Calculated properties

At the RS-DDH level, a neutral Te vacancy defect (VTe) (site 3 of 4) in orthorhombic ordered Mg0.125Cd0.875Te (space group No. 42) (32-atom cell) shows a computed max. energy gap near EF of 1.866 eV and a computed gap between the highest occupied and lowest unoccupied levels of 1.866 eV.
According to HSE06, a neutral Bi vacancy defect (VBi) (site 1 of 2) in rhombohedral Bi2KSbO6 (space group No. 146) (40-atom cell) has a computed max. energy gap near EF of 1.803 eV and a computed gap between the highest occupied and lowest unoccupied levels of 0.000 eV.
According to HISS, a Sc-for-In substitution (ScIn) in rhombohedral In2O3 (1 in 16) has a computed max. energy gap near EF of 3.968 eV and a computed gap between the highest occupied and lowest unoccupied levels of 3.968 eV. Experiment gives undoped In2O3 (corundum type, R-3c) a band gap of 3.0 eV (approximate).
At the PBEsol level, a neutral native Zn interstitial (Zn_i) in cubic ordered Cd0.75Zn0.25Se (space group No. 215) (32-atom cell) shows a computed max. energy gap near EF of 0.645 eV and a computed gap between the highest occupied and lowest unoccupied levels of 0.645 eV.
According to DSH, a Re-for-Si substitution (ReSi) (site 1 of 5) in trigonal SiC (space group No. 156) (1 in 20) (remark: doubtful: a hybrid seldom loses a moment, so this one has probably kept a false state from its start) has a computed max. energy gap near EF of 0.967 eV, a computed gap between the highest occupied and lowest unoccupied levels of 0.000 eV, a M_tot per cell of 0.000 Bohr magnetons and a maximum atom-resolved spin moment of 0.000 Bohr magnetons. Measurements on undoped SiC (6H, P63mc) find a band gap of 2.86 eV (300 K).
According to HSE06, a Se-for-Sn substitution (SeSn) in ilmenite-type SnZnO3 (space group No. 148) (1 in 8) has a computed max. energy gap near EF of 2.535 eV and a computed gap between the highest occupied and lowest unoccupied levels of 2.535 eV. When undoped SnZnO3 (R-3) is measured, the band gap is 3.7 eV (powder, optical absorption).
According to HSE06, a Ga-for-Fe substitution (GaFe) in α-FeBiO3 (1 in 8) has a computed max. energy gap near EF of 3.289 eV, a computed gap between the highest occupied and lowest unoccupied levels of 3.289 eV, a M_tot per cell of 5 Bohr magnetons and a maximum atom-resolved spin moment of 4.142 Bohr magnetons.
At the HSE06 level, a Ge-for-Te substitution (GeTe) in cinnabar-type HgTe (8.33% Ge) (remark: doubtful) shows a computed max. energy gap near EF of 0.884 eV. As measured, undoped HgTe (F-43m) has a band gap of 0 eV (a semimetal, at an unstated temperature).
At the r²SCAN level, neutral antisite Mg on the La sublattice (Mg_La) in rhombohedral magnesium lanthanum vanadium oxide (MgLa2VO6) (space group No. 148) (30-atom cell) shows a computed max. energy gap near EF of 1.784 eV and a computed gap between the highest occupied and lowest unoccupied levels of 0.265 eV.
At the PBEsol level, neutral antisite Mg on the Cl sublattice (MgCl) (next to 2 Mg and 1 Mn) in a sheet of magnesium manganese chloride (Mg2MnCl6) (27-atom cell) shows a computed max. energy gap near EF of 1.161 eV and a computed gap between the highest occupied and lowest unoccupied levels of 0.151 eV.
According to HSE06, orthorhombic GaMg2PN4 (space group No. 31) has a computed max. energy gap near EF of 4.050 eV and a computed gap between the highest occupied and lowest unoccupied levels of 4.050 eV.
At the LC-ωPBE level, chalcopyrite ZnGeAs2 shows a computed max. energy gap near EF of 5.984 eV and a computed gap between the highest occupied and lowest unoccupied levels of 5.984 eV. In experiments on ZnGeAs2 (I-42d), the band gap is 1.15 eV (chalcopyrite, 300 K).